First-principles data

PET-OMat-S+D3(BJ) (machine-learned potential) run on In2Ga2AlP5 (C2), C2 order finished: volume = 22.2 Å³ per atom
GFN1-xTB (tight binding) run on wurtzite SiGe (#186) finished: volume = 23.2 Å³ per atom
MACE-MPA-0 (machine-learned potential) run on Mg2Co (P6222) finished: volume = 17.2 Å³ per atom
PBE run on InGa3P3Sb (Pmm2), -2.4% uniaxial strain along [100] finished: volume = 23.8 Å³ per atom
PBEsol run on ScGaAl2N4 (#6), +4.5% biaxial strain in the (010) plane finished: volume = 12.3 Å³ per atom
r2SCAN+D3(BJ)-ATM run on 1T-PtSe2 (P-3m1), +2.4% uniaxial strain along [1-100] (remark: doubtful: it relaxed to a cell whose proportions differ from the given one's by over 8%) finished: volume = 21.3 Å³ per atom; vs observed: unstrained PtSe2 (P-3m1): volume = 20.18 Å³/atom (diffraction)
SevenNet-0+D3(BJ) (machine-learned potential) run on Zr3SiO8 (#115) finished: volume = 10.8 Å³ per atom
PBE run on MnCo4Ni3 (#115), +1% uniaxial strain along [001] finished: volume = 11.2 Å³ per atom
MACE-MPA-0 (machine-learned potential) run on ScMnNi4In2 (R-3m), -0.75% biaxial strain in the (0001) plane finished: volume = 14.6 Å³ per atom
PBEsol run on beta-Cu2P2O7 (C2/m), at 6 GPa finished: volume = 10.4 Å³ per atom; vs observed: Cu2P2O7 (C2/m) at ambient pressure: volume = 10.91 Å³/atom (diffraction)
r2SCAN+D3(BJ) run on CdI2-type magnesium diiodide finished: volume = 34.4 Å³ per atom; vs observed: volume = 34.18 Å³/atom (150 K, diffraction)
PET-MAD-S 1.6 (machine-learned potential) run on thallium hexachlorostannate (#225) finished: volume = 28.0 Å³ per atom; vs observed: volume = 27.53 Å³/atom (diffraction)
r2SCAN run on ThPt2Ge2 (#129) finished: volume = 19.1 Å³ per atom
PBEsol run on Ba4CdO5 (I4/mmm) finished: volume = 19.5 Å³ per atom
RPBE+D3 run on zinc tin nitride (#187) finished: volume = 15.1 Å³ per atom
revTPSS run on Pt2GeSi (#123), at 8 GPa finished: volume = 14.3 Å³ per atom
r2SCAN+D3(BJ) run on Al2TeSe (#160) finished: volume = 28.0 Å³ per atom
PBEsol run on CdHgTe2 (#156), -0.5% uniaxial strain along [11-20] finished: volume = 34.3 Å³ per atom
PBE run on CoZnTe2 (P3m1), +0.75% biaxial strain in the (11-20) plane finished: volume = 27.2 Å³ per atom
MACE-MPA-0 (machine-learned potential) run on Ga6P2NAs3 (#157) finished: volume = 20.5 Å³ per atom
PET-OMAD-S (machine-learned potential) run on dimagnesium silicate (#139), at 10 GPa finished: volume = 8.7 Å³ per atom; vs observed: Mg2SiO4 (Pnma) at ambient pressure: volume = 10.33 Å³/atom (298 K, diffraction)
PET-OMat-S (machine-learned potential) run on B2S2Te (#109) finished: volume = 17.1 Å³ per atom
PBE run on Cs2LiGaCl6 (R-3m) finished: volume = 28.5 Å³ per atom
PBEsol run on B1 lithium chloride, -2% biaxial strain in the (110) plane finished: volume = 15.7 Å³ per atom; vs observed: unstrained LiCl (Fm-3m): volume = 17.00 Å³/atom (diffraction)